DFT results

Au4Zn3Al5 (P-42m) | r2SCAN, for the best-conducting or the mean polarisation | lowest plasmon energy (best-conducting or mean polarization) 8.91 eV
alpha-zinc metaphosphate | r²SCAN | average volume per atom 11.4 Å³/atom [experiment: volume 11.31 Å³/atom (diffraction)]
YScSCl₂ (P3m1, trigonal) | r2SCAN+rVV10 | plasma energy (minimum over polarisation directions) 0.32 eV | integrated solar absorptance A_sol of an optically flat surface 45 % | plasmonic FOM (−Re ε/Im ε) at 633 nm 0.00 | spectral reflectance at 633 nm 41 %
Bi₂Al₄O₉ (Pbam, orthorhombic) | r²SCAN | mh* along the heaviest direction 5.29 mₑ | splitting between the top two valence bands at the VBM 0.28 eV | minimum energy separation to the next conduction band for states near the CBM 0.86 eV | minimum VB1–VB2 splitting over states near the VBM 0.06 eV | absolute CBM offset between spin channels 0.00 eV | absolute VBM offset between spin channels 0.00 eV
cubic perovskite cesium trifluorozincate | r²SCAN | static εr 9.6
Ti₂CCl₂ MXene | r2SCAN+rVV10 | integrated solar absorptance A_sol of an optically flat surface 56 % | plasmonic FOM (−Re ε/Im ε) at 633 nm 0.00 | spectral reflectance at 633 nm 35 % | polarised reflectance contrast ΔR at 633 nm 13 points
Ca2Pt (Pnma) | r²SCAN | integrated solar absorptance A_sol of an optically flat surface 43 % | plasmonic FOM (−Re ε/Im ε) at 633 nm 0.76 | spectral reflectance at 633 nm 65 % | T_vis (daylight, 10 nm thick film) 45 %
LuGa5 (Cmmm) | r²SCAN | average volume per atom 18.1 Å³/atom